ZrTaNb (P3m1), -3.6% biaxial strain in the (0001) plane; r2SCAN; cell parameter a 4.584 Å; lattice parameter c 3.117 Å; mass per unit volume 10.69 g cm⁻³; average nearest-neighbor distance 2.794 Å; minimum first-shell distance around Nb 2.767 Å; distance from Nb to its farthest first-shell neighbor 3.117 Å
Mg<sub>2</sub>AlSi<sub>2</sub> (Immm), +0.8% uniaxial strain along [010]; r2SCAN; cell parameter a 3.952 Å; cell parameter along the b axis 5.589 Å; lattice parameter c 8.168 Å; mass per unit volume 2.425 g cm⁻³; average nearest-neighbor distance 2.583 Å; minimum first-shell distance around Al 2.559 Å
Mn<sub>3</sub>CoNi<sub>4</sub> (P4/mmm), +3% biaxial strain in the (001) plane; PBEsol; cell parameter a 2.497 Å; lattice parameter c 13.89 Å; mass per unit volume 8.791 g cm⁻³; average nearest-neighbor distance 2.468 Å; minimum first-shell distance around Co 2.458 Å; distance from Co to its farthest first-shell neighbor 2.497 Å
Ti2Cu3Ag3 (Pmm2); r2SCAN; cell parameter a 4.479 Å; cell parameter along the b axis 5.703 Å; lattice parameter c 4.662 Å; mass per unit volume 8.507 g cm⁻³; average nearest-neighbor distance 2.679 Å; minimum first-shell distance around Ti 2.692 Å
C6FI2N3O6 (C2), +1% uniaxial strain along [001]; HSE06+D3; cell parameter a 10.97 Å; cell parameter along the b axis 8.748 Å; lattice parameter c 6.441 Å; mass per unit volume 2.608 g cm⁻³; average nearest-neighbor distance 1.372 Å; minimum first-shell distance around F 1.315 Å
Li<sub>2</sub>SrGeSe<sub>4</sub> (I-42m), at 1.5 GPa; HSE06; cell parameter a 6.831 Å; lattice parameter c 7.975 Å; mass per unit volume 4.373 g cm⁻³; average nearest-neighbor distance 2.501 Å; minimum first-shell distance around Sr 3.200 Å; distance from Sr to its farthest first-shell neighbor 3.275 Å
In<sub>2</sub>B<sub>4</sub>PSb<sub>5</sub> (P3m1); r2SCAN+rVV10; cell parameter a 3.483 Å; lattice parameter c 24.57 Å; mass per unit volume 5.874 g cm⁻³; average nearest-neighbor distance 2.299 Å; minimum first-shell distance around B 2.082 Å; distance from B to its farthest first-shell neighbor 2.347 Å
RhPd<sub>3</sub> (Pmmn); PBEsol; cell parameter a 4.491 Å; cell parameter along the b axis 5.436 Å; lattice parameter c 4.725 Å; mass per unit volume 12.15 g cm⁻³; average nearest-neighbor distance 2.712 Å; d<sub>min</sub>(Rh–any atom) 2.718 Å
CdSnZn<sub>2</sub>Te<sub>4</sub> (C2/m); r2SCAN; cell parameter a 14.07 Å; cell parameter along the b axis 4.217 Å; lattice parameter c 7.263 Å; mass per unit volume 6.826 g cm⁻³; average nearest-neighbor distance 2.919 Å; angle between the a and c axes of the conventional cell 100.0 deg
NaAg<sub>2</sub>AlF<sub>6</sub> (Fm-3m); HSE06; cell parameter a 8.001 Å; mass per unit volume 4.925 g cm⁻³; average nearest-neighbor distance 2.050 Å; minimum first-shell distance around F 1.806 Å; distance from F to its farthest first-shell neighbor 1.806 Å
Cr<sub>4</sub>Cu<sub>2</sub>CN (Pmm2); PBEsol; cell parameter a 2.711 Å; cell parameter along the b axis 3.867 Å; lattice parameter c 7.740 Å; mass per unit volume 7.389 g cm⁻³; average nearest-neighbor distance 2.030 Å; minimum first-shell distance around C 1.872 Å
Pb<sub>3</sub>ZrTiRuO<sub>9</sub> (Amm2), -1.2% biaxial strain in the (100) plane; r2SCAN; cell parameter a 4.058 Å; cell parameter along the b axis 5.619 Å; lattice parameter c 17.06 Å; mass per unit volume 8.586 g cm⁻³; average nearest-neighbor distance 2.056 Å; minimum first-shell distance around Zr 2.018 Å
Ba2RuCoO6 (Fm-3m); PBEsol; cell parameter a 7.924 Å; mass per unit volume 7.084 g cm⁻³; average nearest-neighbor distance 2.126 Å
Ir2Co3PtAl2 (Pmmm), +1% biaxial strain in the (001) plane; r2SCAN; cell parameter a 3.745 Å; cell parameter along the b axis 3.747 Å; lattice parameter c 7.560 Å; mass per unit volume 12.68 g cm⁻³; average nearest-neighbor distance 2.612 Å; minimum first-shell distance around Ir 2.588 Å
β-TaNO, at 10 GPa; HSE06; cell parameter a 4.903 Å; cell parameter along the b axis 4.988 Å; lattice parameter c 5.111 Å; mass per unit volume 11.37 g cm⁻³; average nearest-neighbor distance 2.005 Å; minimum first-shell distance around Ta 1.992 Å; vs expt.: TaNO (baddeleyite (monoclinic), P21/c): a = 4.967, b = 5.035, c = 5.183 Å (300 K, powder XRD, on the paper's own axes)
Cs<sub>3</sub>RbOBr<sub>2</sub> (Immm); HSE06; cell parameter a 5.583 Å; cell parameter along the b axis 5.787 Å; lattice parameter c 18.23 Å; mass per unit volume 3.722 g cm⁻³; average nearest-neighbor distance 3.078 Å